We ran LDA on Cu2Cl3 (R-3c) and found that its magnetic moment is 0.15 μB/atom.
We ran PBE on AgBiGe2P4 (I-4) (under biaxial strain of +1% in the (001) plane) and found that its volume per atom is 24.1 Å^3/atom.
When CoWP (Pnma) (under biaxial strain of -1.5% in the (001) plane) is calculated with PBE, the D(E) averaged from about 0.4 eV below to about 0.4 eV above EF is 0.647 states/eV per atom, the total energy per atom referenced to zero strain is 8.117 meV atom⁻¹ and the average of the two in-plane principal stresses (tension taken as positive) is -7.039 GPa.
When Mg4SnSiO8 (P2/m) (at 6 GPa) is calculated with HSE06@PBE, the calculated Eg is 5.39 eV.
We ran PBEsol on ZrMo3C2N2 (P-3m1) and found that its volume per atom is 10.7 Å^3/atom.
We ran SevenNet-0 (machine-learned potential) on MgTa2O6 (Cmmm) and found that its volume per atom is 11.8 Å^3/atom. Experimentally, MgTa2O6 (P42/mnm) has a volume of 11.38 Å³/atom (diffraction).
We ran PBE on Ca2TiSnO6 (P4/mmm) (remark: doubtful) and found that its conduction-band effective mass is 0.67 m_0.
We ran SevenNet-0 (machine-learned potential) on InPb2NbO6 (P4/mmm) and found that its E_form is -1.71 eV per atom.
When KSr2AsBr2 (P-6m2) (fixed KSr2AsI2 cell) is calculated with HSE06, the calculated lowest direct band-gap energy E_dir is 0.910 eV.
We ran PW91 on ScBiO2Te (I4mm) and found that its hole effective mass (harmonic mean over directions) is 0.308 m_0.
When Tb3Co9Ga4 (Pm-3m) is calculated with PBE, the E_form is -0.18 eV per atom.
We ran PBE on a two-dimensional crystal of Ga2SeTe2 and found that its E_form is -0.24 eV per atom.